First-principles data

GGA-PBEsol run on Ni2Cu7Sn3 (space group P3m1), at 10 GPa finished: cell volume per atom = 12.7 Å³ per atom
SOGGA11 run on RuCo4Ga3 (space group P4/mmm) finished: cell volume per atom = 12.5 Å³ per atom
GGA-PBEsol run on delafossite PtCoO2 finished: cell volume per atom = 10.1 Å³ per atom
GGA-PBEsol run on Cd2SnO4 (space group Fddd) finished: cell volume per atom = 14.3 Å³ per atom [experiment: Cd2SnO4 (Pbam): volume = 12.51 Å³/atom (diffraction)]